DFT results

## rhombohedral ordered MgS0.5Te0.5 (R3m), biaxially strained by +4.5% in the (0001) plane
r2SCAN results
remark: without LO-TO splitting
highest zone-center phonon: 339 cm-1

## monoclinic K2PbSTe (P21/m), [100]–[010] shear strain: +3.6%
PBEsol results
remark: without LO-TO splitting
highest zone-center phonon: 285 cm-1

## cubic FeSi (Pm-3m), biaxially strained by -2% in the (110) plane
HSE06 results
remark: without LO-TO splitting
highest zone-center phonon: 394 cm-1
expt.: unstrained FeSi (cubic, P213): highest zone-centre phonon = 466 cm⁻¹ (single crystal, 20 K, infrared reflectivity with Kramers-Kronig analysis)

## tetragonal WRu4Al3 (P4/mmm)
PET-OMat-S (machine-learned potential) results
remark: without LO-TO splitting
highest zone-center phonon: 361 cm-1

## tetragonal In2Te3 (I41md)
r2SCAN results
remark: without LO-TO splitting
highest zone-center phonon: 201 cm-1

## PbSnSSe (P2/m), +1.6% biaxial strain in the (010) plane
SOGGA results
remark: without LO-TO splitting
highest zone-center phonon: 203 cm-1

## tetragonal CaMnRhP2 (I-4m2)
PBEsol results
remark: without LO-TO splitting
highest zone-center phonon: 396 cm-1

## IrNi (Pm-3m), on the lattice of IrAl
HSE06 results
remark: doubtful; without LO-TO splitting
highest zone-center phonon: 206 cm-1

## tetragonal ZrNbAs (I4/mmm), +1.6% biaxial strain parallel to (001), zero out-of-plane strain
r2SCAN results
remark: without LO-TO splitting
highest zone-center phonon: 264 cm-1

## rhombohedral La2B (R-3m)
SevenNet-l3i5 (machine-learned potential) results
remark: without LO-TO splitting
highest zone-center phonon: 225 cm-1

## cubic TaCu3 (Pm-3m), with the lattice vectors of TaCo3
r2SCAN results
remark: without LO-TO splitting
highest zone-center phonon: 255 cm-1

## GaAl3AsSb3 (R3m), +3% uniaxial strain along [1-100]
r2SCAN results
remark: without LO-TO splitting
highest zone-center phonon: 354 cm-1

## hexagonal SrPd2In (P63/mmc), +0.5% [11-20] uniaxial strain
PET-OMat-S (machine-learned potential) results
remark: without LO-TO splitting
highest zone-center phonon: 171 cm-1

## BaSr3S4 (P4/mmm)
PET-OMAD-S (machine-learned potential) results
remark: without LO-TO splitting
highest zone-center phonon: 251 cm-1

## Ba2MgF6 (I4/mmm)
r2SCAN results
remark: without LO-TO splitting
highest zone-center phonon: 552 cm-1

## orthorhombic ordered Ga0.2Al0.8N (Immm), -1.5% [010] uniaxial strain
PBEsol results
remark: without LO-TO splitting
highest zone-center phonon: 764 cm-1

## trigonal ordered AlAs0.75Sb0.25 (P3m1), with the lattice vectors of Ga4As3Sb
GFN1-xTB (tight binding) results
remark: without LO-TO splitting
highest zone-center phonon: 331 cm-1

## tetragonal Ba2MnO2Cl2 (I4/mmm)
rVV10 results
remark: not the ground state; without LO-TO splitting
highest zone-center phonon: 378 cm-1

## γ-FeSi2, biaxially strained by -0.5% in the (111) plane
r2SCAN results
remark: without LO-TO splitting
highest zone-center phonon: 329 cm-1

## delafossite YCuO2 (R-3m), +2% biaxial strain parallel to (11-20), zero out-of-plane strain
r2SCAN results
remark: without LO-TO splitting
highest zone-center phonon: 638 cm-1

## tetragonal Hf2Pd3Ag (P4mm)
r2SCAN results
remark: without LO-TO splitting
highest zone-center phonon: 186 cm-1

## tetragonal MoCo (P4/mmm)
BEEF-vdW results
remark: without LO-TO splitting
highest zone-center phonon: 231 cm-1

## tetragonal Nb7Ir (I4/mmm), with the lattice vectors of V7Ir
r2SCAN results
remark: without LO-TO splitting
highest zone-center phonon: 360 cm-1

## hexagonal NbTe (P63/mmc)
LDA results
remark: without LO-TO splitting
highest zone-center phonon: 216 cm-1